compound  symmetry  theory  volume [Å³ per atom]  experimental value
AgUVO6  P21/c  r2SCAN  14.6  volume = 14.01 Å³/atom (diffraction)